PBEsol+D3(BJ) run on stannite CuZn2GaSe4 (I-42m) finished: volume = 21 Å3/atom
PBEsol run on TiCo2 (P6_3/mmc) finished: formation enthalpy = -0.3 eV per atom
r2SCAN run on zinc-blende VN (F-43m) finished: formation enthalpy = -1.0 eV per atom [expt.: VN (Fm-3m): formation enthalpy = -217.1 kJ/mol (combustion calorimetry)]
PBE run on baddeleyite-type titanium dioxide, under 8 GPa pressure finished: computed minimum direct band gap = 2.244 eV [expt.: TiO2 (anatase, I41/amd) at ambient pressure: smallest direct gap = 3.5 eV]
PBE0@PBE run on Cd3ZnSSe3 (Pm) finished: computed minimum direct band gap = 2.236 eV
PBE run on ZrTa2Nb3N6 (C2/m) (remark: doubtful: the cell's symmetry or starting geometry may have kept it from a lower structure) finished: minimum first-shell distance around Ta = 2.190 Å, longest Ta bond length in the first coordination shell = 2.244 Å
PBEsol run on PdAuSn8 (C222) (remark: without LO-TO splitting) finished: highest optical phonon frequency at Γ = 151 cm-1
PBE run on silica (C2) finished: computed bandgap = 5.6 eV [expt.: SiO2 (phase not stated): band gap = 9.2 eV]